[PET-OMAD-S (machine-learned potential)] vacancy-ordered double perovskite rubidium hexachlorotitanate(IV): volume per atom = 27.0 Å³/atom [expt.: volume 27.13 Å³/atom (diffraction)]
[DFT-r2SCAN] Na2MgZrTe4 (space group #10): volume per atom = 29.1 Å³/atom
[DFT-r2SCAN] Ag3VTe4 (space group #215), +1% biaxial strain in the (110) plane: volume per atom = 33.2 Å³/atom
[r2SCAN+D4] SrGa2Se4 (strontium selenogallate) (space group #97): volume per atom = 26.5 Å³/atom
[r2SCAN+SOC] Y2HfN3 (space group #12): volume per atom = 13.4 Å³/atom
[DFT (LDA)] MgZn2AsClI2 (space group #6): volume per atom = 28.1 Å³/atom
[PET-MAD-S 1.6 (machine-learned potential)] W6PtAl (space group #200): volume per atom = 15.6 Å³/atom
[rMS-RPBEl] TaTi2Si3C6 (space group P3m1): volume per atom = 12.0 Å³/atom
[SCAN+rVV10] BaCdSe2O6 (space group #148): volume per atom = 16.2 Å³/atom [expt.: BaCdSe2O6 (Pnma): volume 16.10 Å³/atom (273 K, diffraction)]
[PET-MAD-S 1.6+D3(BJ) (machine-learned potential)] Sr2CuO2F (space group #166): volume per atom = 18.1 Å³/atom
[DFT-HSE06] ScAuSe2 (space group #164): volume per atom = 21.6 Å³/atom
[DFT-r2SCAN] LaCdZnAl2 (space group #119): volume per atom = 21.6 Å³/atom
[vdW-DF2] Sc4AsSe3 (space group Cmmm), +1% biaxial strain in the (001) plane: volume per atom = 22.6 Å³/atom
[DFT (LDA)] CrMn2Pd (space group Fm-3m) (remark: doubtful): volume per atom = 12.1 Å³/atom
[DFT-r2SCAN] NiSbTe (space group #31): volume per atom = 22.0 Å³/atom
[DFT-r2SCAN] Ag2CdZrSe2Te2 (space group #42): volume per atom = 30.8 Å³/atom